DFT results

With r²SCAN, we obtain for Ca2Co2CuO5 (Amm2) (+2% biaxial strain in the (001) plane) (remark: doubtful: the run may have ended in a false, metastable or unconverged electronic or spin state) a lattice constant c of 18.80 Å, a density of 4.734 g/cm³, a mean distance to the nearest neighbour of 2.007 Å, a shortest distance from Cu to its first shell of neighbours of 1.907 Å, a longest distance from Cu to its first shell of neighbours of 1.950 Å and a strain normal to the (001) plane of -2.183 %. Calculations on lead dioxide (PbO$_2$) (I4$_1$/amd, no. 141) (ε$_{biax}$ = +2% in the (100) plane) with r²SCAN yield a lattice constant c of 10.96 Å, a density of 8.078 g/cm³, a mean distance to the nearest neighbour of 2.164 Å, a shortest distance from O to its first shell of neighbours of 2.160 Å, a longest distance from O to its first shell of neighbours of 2.217 Å and a strain normal to the (100) plane of -1.589 %. When unstrained PbO2 (plattnerite (tetragonal), P42/mnm) is measured, the density is 9.4 g/cm³. With HSE06+D3, we obtain for CS2 (Cmce) (remark: doubtful: two programs disagree under rVV10) a lattice constant c of 9.538 Å. In the lab, it shows a = 6.344, b = 5.524, c = 8.997 Å (single crystal, 143 K, single-crystal X-ray diffraction, on the paper's own axes). Calculations on CuPN$_2$ (I-42d, no. 122) (ε$_{biax}$ = +0.8% in the (100) plane) with HSE06 yield a lattice constant c of 7.680 Å, a density of 5.271 g/cm³, a mean distance to the nearest neighbour of 1.761 Å, a shortest distance from N to its first shell of neighbours of 1.639 Å, a longest distance from N to its first shell of neighbours of 1.642 Å and a strain normal to the (100) plane of -0.763 %. Experimentally, unstrained CuPN2 (I-42d) has a = 4.503, c = 7.616 Å (powder X-ray diffraction). With r²SCAN, we obtain for Ag$_3$TeO$_3$F$_3$ (R3, no. 146) (remark: doubtful) a lattice constant c of 13.82 Å. Calculations on chalcopyrite MgSiP2 (I-42d) (+0.5% uniaxial strain along [100]) with HSE06 yield a lattice constant c of 10.13 Å, a density of 2.288 g/cm³, a mean distance to the nearest neighbour of 2.321 Å, a shortest distance from P to its first shell of neighbours of 2.247 Å, a longest distance from P to its first shell of neighbours of 2.248 Å and a mean transverse strain of -0.189 %. Measurements on unstrained MgSiP2 (chalcopyrite, I-42d) find c = 10.114 Å (298 K) and a density of 2.3 g/cm³ (298 K, X-ray). With rev-vdW-DF2, we obtain for W4S2Se5Te (P3m1) (remark: doubtful) a lattice constant c of 26.12 Å. Calculations on Pd$_2$Ga (I4/mcm, no. 140) with GGA-PBEsol (remark: doubtful) yield a lattice constant c of 5.260 Å. Calculations on NdPd2Sn2 (I4/mmm) (-1% uniaxial strain along [100]) with GGA-PBEsol yield a lattice constant c of 10.89 Å, a density of 8.904 g/cm³, a mean distance to the nearest neighbour of 2.789 Å, a shortest distance from Nd to its first shell of neighbours of 3.483 Å, a longest distance from Nd to its first shell of neighbours of 3.563 Å and a mean transverse strain of 0.605 %. With GGA-PBEsol, we obtain for Hf$_3$PdCu$_2$Zn$_3$ (P-62m, no. 189) (remark: doubtful) a lattice constant c of 3.174 Å. With r²SCAN, we obtain for Ba$_2$IrAuIn$_4$ (Amm2, no. 38) (remark: doubtful) a lattice constant c of 11.98 Å. Calculations on YRu$_3$Si$_2$ (P6/mmm, no. 191) (ε$_{biax}$ = +2% in the (10-10) plane) with r²SCAN yield a lattice constant c of 3.670 Å, a density of 7.609 g/cm³, a mean distance to the nearest neighbour of 2.547 Å, a shortest distance from Si to its first shell of neighbours of 2.420 Å, a longest distance from Si to its first shell of neighbours of 2.444 Å and a strain normal to the (10-10) plane of -1.847 %. Calculations on Hg$_5$Cu$_3$ (P4/mmm, no. 123) with r²SCAN (remark: doubtful) yield a lattice constant c of 15.55 Å. With r²SCAN, we obtain for Chevrel-phase Mo$_3$S$_4$ (uniaxially strained by -0.75% along [1-100]) a lattice constant c of 10.99 Å, a density of 5.129 g/cm³, a mean distance to the nearest neighbour of 2.419 Å, a shortest distance from S to its first shell of neighbours of 2.414 Å, a longest distance from S to its first shell of neighbours of 2.454 Å and a mean transverse strain of 0.244 %. In experiments on unstrained Mo3S4 (R-3), the density is 5.2 g/cm³ (X-ray density from lattice parameters). In experiments on unstrained Mo3S4 (α, R-3), a = 9.2, c = 10.88 Å. Calculations on HfMnGaC (P-6m2, no. 187) with GGA-PBEsol (remark: doubtful) yield a lattice constant c of 12.76 Å. With r²SCAN, we obtain for Tl$_2$NbO$_3$F (I4mm, no. 107) (uniaxially strained by -0.5% along [100]) a lattice constant c of 15.23 Å, a density of 7.979 g/cm³, a mean distance to the nearest neighbour of 2.214 Å, a longest distance from Nb to its first shell of neighbours of 2.230 Å and a mean transverse strain of 0.181 %. Calculations on Cu2GaAlS4 (I-4) (-3% uniaxial strain along [110]) with HSE06 yield a lattice constant c of 10.68 Å, a density of 3.942 g/cm³, a mean distance to the nearest neighbour of 2.273 Å, a shortest distance from S to its first shell of neighbours of 2.253 Å, a longest distance from S to its first shell of neighbours of 2.321 Å and a mean transverse strain of 0.786 %. With r²SCAN, we obtain for NbMo$_3$Co$_3$ (P-6m2, no. 187) (uniaxially strained by -1.5% along [11-20]) a lattice constant c of 4.767 Å, a density of 9.921 g/cm³, a mean distance to the nearest neighbour of 2.450 Å, a shortest distance from Nb to its first shell of neighbours of 2.730 Å, a longest distance from Nb to its first shell of neighbours of 3.008 Å and a mean transverse strain of 0.411 %. Calculations on 3R-CuCNS (ε$_{biax}$ = -1% in the (10-10) plane) with HSE06 yield a lattice constant c of 16.26 Å, a density of 2.825 g/cm³, a mean distance to the nearest neighbour of 1.474 Å, a shortest distance from C to its first shell of neighbours of 1.160 Å and a longest distance from C to its first shell of neighbours of 1.160 Å. Experimentally, unstrained CuCNS (β, 3R, R3m) has a = 3.856, c = 16.453 Å (single crystal, X-ray diffraction). Experimentally, unstrained CuCNS (phase not stated) has a density of 2843 kg/m³ (298 K). Calculations on AgAuGa2Se4 (I-4) (+2.25% uniaxial strain along [100]) with HSE06 yield a lattice constant c of 11.06 Å, a density of 6.332 g/cm³, a mean distance to the nearest neighbour of 2.483 Å, a shortest distance from Ag to its first shell of neighbours of 2.658 Å, a longest distance from Ag to its first shell of neighbours of 2.659 Å and a mean transverse strain of -0.893 %. With r²SCAN, we obtain for MgPd$_3$Cu$_2$ (P-3m1, no. 164) (ε$_{biax}$ = +3% in the (10-10) plane) a lattice constant c of 5.406 Å, a density of 9.095 g/cm³, a mean distance to the nearest neighbour of 2.592 Å, a shortest distance from Cu to its first shell of neighbours of 2.583 Å, a longest distance from Cu to its first shell of neighbours of 2.766 Å and a strain normal to the (10-10) plane of -2.622 %. Calculations on Nb2CS2 (R-3m) (+1.6% uniaxial strain along [11-20]) with r²SCAN+D3(BJ) yield a lattice constant c of 25.33 Å, a density of 5.472 g/cm³, a mean distance to the nearest neighbour of 2.330 Å, a shortest distance from Nb to its first shell of neighbours of 2.226 Å, a longest distance from Nb to its first shell of neighbours of 2.489 Å and a mean transverse strain of -0.408 %. In the lab, unstrained Nb2CS2 (R-3m) shows a = 3.274, c = 25.465 Å (diffraction). With r²SCAN, we obtain for BaHgAsF (P4/nmm, no. 129) (1.5 GPa) (remark: doubtful) a lattice constant c of 9.152 Å. Calculations on scandium phosphide (ScP) (P-6m2, no. 187) (uniaxially strained by -3% along [11-20]) with r²SCAN yield a lattice constant c of 3.356 Å, a density of 3.266 g/cm³, a mean distance to the nearest neighbour of 2.684 Å, a shortest distance from P to its first shell of neighbours of 2.684 Å, a longest distance from P to its first shell of neighbours of 2.707 Å and a mean transverse strain of 0.670 %. As measured, unstrained ScP (NaCl type, Fm-3m) has a density of 3.365 g/cm³ (powder, x-ray density). Calculations on Sc$_2$Bi$_2$TeSe (P4mm, no. 99) (ε$_{biax}$ = +2% in the (100) plane) with r²SCAN yield a lattice constant c of 8.906 Å, a density of 7.395 g/cm³, a mean distance to the nearest neighbour of 2.917 Å, a shortest distance from Te to its first shell of neighbours of 2.901 Å, a longest distance from Te to its first shell of neighbours of 3.073 Å and a strain normal to the (100) plane of -2.071 %. Calculations on UNi$_2$Ge$_2$ (I4/mmm, no. 139) (ε$_{biax}$ = +2% in the (100) plane) with GGA-PBEsol yield a lattice constant c of 9.783 Å, a density of 10.64 g/cm³, a mean distance to the nearest neighbour of 2.486 Å, a shortest distance from Ge to its first shell of neighbours of 2.339 Å, a longest distance from Ge to its first shell of neighbours of 2.464 Å and a strain normal to the (100) plane of -2.449 %. In the lab, unstrained UNi2Ge2 (I4/mmm) shows a = 4.106, c = 9.464 Å (diffraction). With r²SCAN, we obtain for Mn6GaGe (P4/mmm) (+1% biaxial strain in the (100) plane) a lattice constant c of 7.485 Å, a density of 7.277 g/cm³, a mean distance to the nearest neighbour of 2.649 Å, a shortest distance from Ge to its first shell of neighbours of 2.646 Å, a longest distance from Ge to its first shell of neighbours of 2.682 Å and a strain normal to the (100) plane of -0.945 %. With HSE06, we obtain for rhombohedral BiAlO$_3$ (ε$_{biax}$ = +2% in the (10-10) plane) a lattice constant c of 13.62 Å, a density of 8.256 g/cm³, a mean distance to the nearest neighbour of 1.937 Å, a shortest distance from Bi to its first shell of neighbours of 2.223 Å, a longest distance from Bi to its first shell of neighbours of 2.683 Å and a strain normal to the (10-10) plane of -1.024 %. Measurements on unstrained BiAlO3 (perovskite, R3c) find a density of 8.201 g/cm³ (from unit-cell volume). Measurements on unstrained BiAlO3 (trigonal, R3c) find a = 5.375, c = 13.393 Å. With r²SCAN, we obtain for tristrontium aluminate (Sr$_3$Al$_2$O$_6$) (I4/mmm, no. 139) (ε$_{biax}$ = -2.4% in the (100) plane) a lattice constant c of 19.73 Å, a density of 4.939 g/cm³, a mean distance to the nearest neighbour of 2.014 Å, a shortest distance from Al to its first shell of neighbours of 1.779 Å, a longest distance from Al to its first shell of neighbours of 1.946 Å and a strain normal to the (100) plane of 2.444 %. With r²SCAN, we obtain for PbSiGe$_6$ (I-4, no. 82) (ε$_{biax}$ = -2.25% in the (110) plane) a lattice constant c of 11.33 Å, a density of 5.924 g/cm³, a mean distance to the nearest neighbour of 2.439 Å, a shortest distance from Ge to its first shell of neighbours of 2.393 Å, a longest distance from Ge to its first shell of neighbours of 2.656 Å and a strain normal to the (110) plane of 1.164 %. Calculations on lithium barium orthosilicate (Li$_2$BaSiO$_4$) (I-42m, no. 121) (ε$_{biax}$ = -1% in the (100) plane) with r²SCAN yield a lattice constant c of 6.958 Å, a density of 4.144 g/cm³, a mean distance to the nearest neighbour of 1.872 Å, a shortest distance from Li to its first shell of neighbours of 2.069 Å, a longest distance from Li to its first shell of neighbours of 2.118 Å and a strain normal to the (100) plane of 0.929 %. Calculations on MgTcF$_6$ (R-3, no. 148) (20 GPa) with r²SCAN yield a lattice constant c of 13.29 Å, a density of 5.015 g/cm³, a mean distance to the nearest neighbour of 1.890 Å, a shortest distance from Tc to its first shell of neighbours of 1.905 Å and a longest distance from Tc to its first shell of neighbours of 1.905 Å.